First-principles data

[DFT (PBE)] Pb3GeSSe7, 2D sheet, cell parameters taken from Sn3GeSSe7: density of states N(E) averaged over approximately E_F ± 0.2 eV = 0.339 states/eV per atom
[PET-OMat-S (machine-learned potential)] MgY4ScIr2 (R-3m) (remark: without LO-TO splitting): top zone-centre optical mode = 257 cm^-1
[DFT (PBE)] Sr2ZnMoO6 (Fm-3m): cell parameter a = 8.018 Å, mass density = 5.574 g/cm3, ⟨d_NN⟩ = 2.122 Å, minimum first-shell distance around O = 1.923 Å, maximum first-shell O–neighbour separation r_max = 2.086 Å
[PBE+D3] ordered In0.5Ga0.5As0.5Sb0.5 (Pmm2), -2.4% isotropic strain within the (100) plane: strain energy E_s = 11.15 meV atom⁻¹, average in-plane stress (σ_xx + σ_yy)/2 (tensile > 0) = -2.526 GPa
[DFT (PBEsol)] Ti4Se5Te3 (Pm) (remark: doubtful: it includes the strain energy of another functional's geometry): formation energy per atom = -0.9 eV/atom
[r2SCAN meta-GGA] HfSiO4 (I41md): volume = 10 A^3/atom; vs experimental value: HfSiO4 (I41/amd): volume = 10.73 Å³/atom (diffraction)
[PW91] HgZn4S5 (R3m): volume = 22 A^3/atom
[rev-vdW-DF2] Ge2Ti2Te5 (P-3m1), +0.75% biaxial strain in the (11-20) plane: volume = 26 A^3/atom